First-principles data

Compound & Space group & Case & expt. & Theory & Softest optical mode frequency at q = 0 (negative if unstable) [1/cm] & Tr(κL)/3 at 300 K [W/(m·K)] & Isotropic average of the lattice thermal conductivity tensor at 300 K in the absence of isotopic disorder [W/(m·K)] \\
\hline
C & Fd-3m & -0.5% uniaxial strain along [110] & unstrained C (Fd-3m): thermal conductivity = 2200 W/(m K) (300 K) & PBEsol & 1310 & 2403 & 3306 \\